DFT results

CdBe6S7 (R3m) by r2SCAN+rVV10 -> volume per atom 15.6 Å³/atom
VWC (P31m) by r2SCAN+SOC -> density of states within about 0.2 eV of the Fermi energy 0.507 states/eV per atom
In₂PbBr₂I₂ (C2/m), +0.8% biaxial strain in the (100) plane by CHGNet 0.3.0 (machine-learned potential) -> volume per atom 39.9 Å³/atom
CaCuPN (P4/nmm) by DFT-HSE06 -> volume per atom 14.4 Å³/atom
Ti₃TaC (Pm3̄m) by MACE-MPA-0 (machine-learned potential) -> minimum optical phonon frequency ω_min at the Γ point (imaginary modes negative) -52.55 1/cm
Ge₂BiInTe₅ (Cm) by DFT-HSE06 -> theoretical smallest direct gap 0.826 eV, harmonic average of the effective mass of holes over crystal directions 0.177 m0
BaSnS₃ (C2/m) by DFT-r2SCAN -> theoretical band gap 1.06 eV
Cr₃N₂ (R3̄m) by r2SCAN+rVV10 -> volume per atom 9.7 Å³/atom
K₄AuHCl₂ (P2/m) by DFT-r2SCAN -> minimum optical phonon frequency ω_min at the Γ point (imaginary modes negative) 40.13 1/cm
D022 TaPd₃ by EAM (force field) -> volume per atom 15.7 Å³/atom; vs observed: volume = 15.01 Å³/atom (diffraction)
Ba₂MgSi (Amm2) by DFT-PBEsol -> G_Hill 11.55 GPa, polycrystalline Young's modulus (Hill) 29.77 GPa, ν_VRH 0.288, polycrystalline longitudinal sound velocity 3.188 km s⁻¹, aggregate shear-wave velocity VS 1.738 km s⁻¹, elastic Debye temperature θD 175.6 K
AlBN₂ (Pmc2₁), -2.4% biaxial strain in the (100) plane by RS-DDH -> theoretical band gap 6.43 eV
In3Al2AsSb4 (R3m), -0.5% biaxial strain in the (0001) plane by DFT-PBEsol -> volume per atom 30.8 Å³/atom
Sn₇Si₅C₂ (R3m) by optB88-vdW (remark: doubtful: it includes the strain energy of another functional's geometry) -> ΔHf 0.51 eV per atom
NaZnSeH (R3̄m) by DFT-r2SCAN -> average electron effective mass 0.21 m0
PdNi₂Zn₃ (P4/mmm) by DFT-r2SCAN -> volume per atom 12.4 Å³/atom
Sn₆S₅Te (C2/m) by DFT-HSE06 -> theoretical band gap 0.00 eV
InY₄Ga₃ (P4/mmm) by DFT-PBEsol -> minimum optical phonon frequency ω_min at the Γ point (imaginary modes negative) 53.41 1/cm, ρph(300 K) in the ab plane 24.99 μΩ·cm, phonon-limited electrical resistivity ρc at 300 K 25.32 μΩ·cm, λ 0.258, mean free path le of conduction electrons at 300 K 9.385 nm
In₂Al₃As₄P (R3m) by DFT-HSE06 -> theoretical smallest direct gap 1.620 eV
MgHgSe₂ (P4̄m2), +3.6% biaxial strain in the (001) plane by HLE16 -> theoretical smallest direct gap 1.395 eV
ScCo₂In (Fm3̄m) by DFT-r2SCAN -> ΔHf -0.17 eV per atom
MgCd₂S₂Se (I4̄m2), +2.4% biaxial strain in the (001) plane by r2SCAN0 -> theoretical band gap 3.36 eV
Ba4GeAs (P4/mmm) by DFT-HSE06 -> theoretical band gap 0.00 eV
Sr₂Pt₂Sn (Immm) by DFT-PBEsol -> theoretical band gap 0.00 eV
VCr2 (Fd-3m) by SevenNet-l3i5 (machine-learned potential) -> volume per atom 12.4 Å³/atom
Sr₃SeTe₂ (P3̄m1) by PET-MAD-S 1.6 (machine-learned potential) -> ΔHf -2.17 eV per atom
Mn₂CoGe (F4̄3m), +3% shear strain between [110] and [001] by DFT-r2SCAN -> theoretical band gap 0.00 eV
Mo₃RuN₄ (P3̄m1) by DFT-PBEsol -> volume per atom 9.8 Å³/atom
ZnAgIn (P4/nmm), on the lattice of AuAgIn by r2SCAN+SOC -> density of states within about 0.2 eV of the Fermi energy 0.245 states/eV per atom
LiTlSSe (I2₁2₁2₁) by DFT-PBEsol -> minimum optical phonon frequency ω_min at the Γ point (imaginary modes negative) 48.70 1/cm
Sr₂AgAs (R3̄m) by DFT-PBEsol -> volume per atom 32.7 Å³/atom
BaNbSbO6 (Cm) by DFT (LDA) -> volume per atom 15.3 Å³/atom